Calculated properties

* 8H-SiC in P63mc, -4.5% uniaxial strain along [0001]: HSE06+D4 computed smallest direct gap 3.800 eV [experiment: unstrained SiC (3C, F-43m): smallest direct gap = 6.0 eV (298 K)]
* K3NaCr2O8 in P-3m1: r2SCAN meta-GGA computed smallest direct gap 3.193 eV
* trigonal Hf$_{2}$ZrO$_{6}$ in P$\bar{3}$m1: r2SCAN meta-GGA computed smallest direct gap 4.252 eV
* In3GaTeSe3 in P3m1, -1.2% uniaxial strain along [1-100]: PBE+D3(BJ) (remark: doubtful: the gap is so narrow that the bands may be crossed or inverted) computed smallest direct gap 0.076 eV
* rhombohedral Ru$_{4}$GeSi$_{3}$ in R3: PBE0 (remark: doubtful: the step to a band edge, which was taken from another method's bands, may not hold here) computed smallest direct gap 1.377 eV
* WZ GaAs, under uniaxial strain of +3.6% in the [11$\bar{2}$0] direction: r2SCAN meta-GGA computed smallest direct gap 0.693 eV [experiment: unstrained GaAs (zincblende, F-43m): band gap = 1.43 eV]
* SrAl6HfO12 in C2, +1.5% biaxial strain in the (001) plane, other dimensions held: HSE06@PBE computed smallest direct gap 5.147 eV
* rhombohedral BaSrTi$_{2}$O$_{6}$ in R3m: GLLB-SC computed smallest direct gap 4.436 eV [experiment: BaSrTi2O6 (alloy, Pm-3m): smallest direct gap = 3.96 eV (film, optical transmittance)]
* cubic SnSe$_{2}$O$_{6}$ in Pa$\bar{3}$: B3LYP computed smallest direct gap 4.623 eV
* cubic BaTiO$_{3}$ in Pm$\bar{3}$m, (110)-plane biaxial strain: -3%: HSE06 hybrid DFT computed smallest direct gap 2.936 eV [experiment: unstrained BaTiO3 (Pm-3m): band gap = 3.41 eV (thermal gap from high-temperature equilibrium conductivity (above 600 C), conductivity minimum vs PO2)]
* trigonal BiScO$_{3}$ in P3m1: LAK computed smallest direct gap 2.065 eV
* trigonal InAlN$_{2}$ in P3m1: HSE06@PBE computed smallest direct gap 1.665 eV [experiment: Al0.5In0.5N (alloy, wurtzite, P63mc): optical gap = 2.56 eV (film, sputtered on sapphire, degenerate n-type 10^20-10^21 cm-3, Burstein-Moss shifted)]
* orthorhombic Pb$_{2}$TiSnO$_{6}$ in Pmm2, +1.5% equibiaxial strain in (100), other strain components zero: r2SCAN meta-GGA computed smallest direct gap 2.156 eV
* trigonal CdHgTe$_{2}$ in P3m1: B3PW91 computed smallest direct gap 0.959 eV
* orthorhombic SSeI$_{4}$ in Cmmm: rev-vdW-DF2 computed smallest direct gap 0.739 eV
* TiBr$_{2}$, 2D form, uniaxial ε = +2.4% along the shortest lattice translation: DFT (PBEsol) computed smallest direct gap 0.295 eV
* Ti2CO2 in I-4m2, at 4 GPa: DFT (PBE) computed smallest direct gap 0.881 eV
* orthorhombic Hf$_{3}$GeO$_{8}$ in Cmmm: DFT (PBEsol) computed smallest direct gap 1.319 eV
* tetragonal ZrTiO$_{4}$ in P$\bar{4}$m2, under 4 GPa: PBE0 computed smallest direct gap 4.648 eV [experiment: ZrTiO4 (alloy, Pbcn) at ambient pressure: band gap = 3.65 eV (diffuse reflectance at room temperature)]
* monoclinic SeS$_{2}$ in C2, (010)-plane biaxial strain: +2%: GW (G0W0@PBE) computed smallest direct gap 2.072 eV
* orthorhombic GeS: r²SCAN+rVV10 computed smallest direct gap 1.311 eV [experiment: smallest direct gap = 1.59 eV (single crystal, 295 K, photoreflectance)]
* LaLuAl2O6 in P4/mmm, at 4.5 GPa: DFT (PBEsol) computed smallest direct gap 3.604 eV
* InB7N8 in Cmm2, at 2 GPa: rev-vdW-DF2 computed smallest direct gap 2.708 eV
* rhombohedral Pb$_{2}$HfZrO$_{6}$ in R3m: r2SCAN meta-GGA computed smallest direct gap 3.513 eV
* YSc5N6 in Pmmm: r2SCAN meta-GGA computed smallest direct gap 0.373 eV
* beta-Si$_{3}$N$_{4}$ in P6$_{3}$/m: DFT (PBE) computed smallest direct gap 4.410 eV [experiment: Si3N4 (cubic spinel, Fd-3m): band gap = 4.8 eV (powder, soft X-ray absorption and emission spectroscopy)]
* monoclinic La$_{3}$LuO$_{6}$ in Cm: HSE06@PBE computed smallest direct gap 5.854 eV
* β-GaN, uniaxial ε_[111] = +2.25%, ε$_{⊥}$ = 0: GW (G0W0@LDA) computed smallest direct gap 2.511 eV [experiment: unstrained GaN (zincblende, F-43m): band gap = 3.3 eV (low temperature)]
* trigonal GaAl$_{2}$N$_{3}$ in P3m1: GW (G0W0@PBE) computed smallest direct gap 4.196 eV [experiment: GaAl2N3 (alloy, P63mc): band gap = 4.87 eV (film, optical transmittance and reflectance)]
* orthorhombic Ga$_{3}$AlP$_{2}$Sb$_{2}$ in Amm2, in the unit cell of Ga$_{3}$AlP$_{2}$As$_{2}$: revPBE computed smallest direct gap 0.494 eV
* trigonal WSTe in P$\bar{3}$m1: HSE06 hybrid DFT computed smallest direct gap 2.063 eV
* tetragonal La$_{2}$ScInO$_{6}$ in P4/mmm: HSE03 computed smallest direct gap 3.921 eV